{"compound": "ZrCoP", "space_group": "F-43m", "method": "PBE", "V/N [A^3/atom]": 15}
{"compound": "Hf6ZrN7", "space_group": "C2/m", "system": "(001) biaxial strain, ε = +0.8%", "method": "PBE", "V/N [A^3/atom]": 12}
{"compound": "Ge2STe", "space_group": "Cm", "method": "PBEsol", "V/N [A^3/atom]": 23}
{"compound": "CaB6", "space_group": "Pm-3m", "method": "PBEsol+SOC", "V/N [A^3/atom]": 10, "experimental value": "volume = 10.21 Å³/atom (diffraction)"}
{"compound": "cinnabar-type mercury(II) telluride", "method": "r2SCAN", "V/N [A^3/atom]": 33, "experimental value": "HgTe (F-43m): volume = 33.85 Å³/atom (diffraction)"}
{"compound": "SnPtS4", "space_group": "P-3m1", "method": "PBE+D3(BJ)", "V/N [A^3/atom]": 20}
{"compound": "MnFePtNi9", "space_group": "P4mm", "system": "(110) biaxial strain, ε = -2%", "method": "SevenNet-0 (machine-learned potential)", "V/N [A^3/atom]": 11}
{"compound": "ScSbSeTe2", "space_group": "C2/m", "method": "LDA", "V/N [A^3/atom]": 28}